DFT results

r2SCAN predicts that a neutral vacant Ga site in Ga3RhLa (I4mm) (Ga-rich) has an E_f of 1.93 eV. r2SCAN predicts that the pyrite-type magnesium ditelluride(100) surface (Pa-3) has a surface energy γ of 0.28 J/m^2. r2SCAN+rVV10 predicts that CdAgLaAs2 (P3m1) has a calculated energy gap of 0.87 eV. DD-r2SCANH with spin-orbit coupling predicts that HfCu2Ba2S5 (C2/m) has a calculated energy gap of 1.21 eV. r2SCAN predicts that the VLiRb2O4(010) surface (Cmc21) has a surface energy γ of 0.21 J/m^2. BEEF-vdW, on RPBE's structures gives the Al7Fe5Er(001) surface (Imm2) a BEEF-vdW hydrogen adsorption energy E_ads of -0.55 eV, a BEEF-vdW sulfur adsorption energy E_ads of -2.34 eV and an E_ads(H) − E_ads(S) (BEEF-vdW) of 1.79 eV. r2SCAN gives V12ZnAg11F72 (C2/m) a crystal density of 3.75 g/cm³, a decomposition energy ΔEd (compound minus competing phases) of 15 meV atom⁻¹, a cohesive energy per atom of 4.16 eV/atom and a density of states at the Fermi level of 0.21 per eV per atom. r2SCAN gives the Cu31Ba16LiO32(10-1) surface (C2/m) a surface energy γ of 0.66 J/m^2. r2SCAN gives Nb5Mg2O9 (P4/mmm) a net magnetic moment μ of 0.00 μ_B/atom. Experimentally, SmGa2 (P6/mmm) has a formation enthalpy of -221.1 kJ/mol (high-temperature direct synthesis calorimetry). PBEsol gives SmGa2 (P6/mmm) a formation energy per atom of -0.73 eV/atom. r2SCAN gives Nb3Tc2 (P4/mmm) a modulus of elasticity in shear of 103 GPa and a tensile modulus of 270 GPa. r2SCAN+rVV10, against HSE06's band edges gives a Co interstitial defect in ordered In0.125Ga0.875Sb (F-43m) an EC − ED of 0.08 eV and a depth of the defect's deepest level from the nearer band edge of 0.12 eV.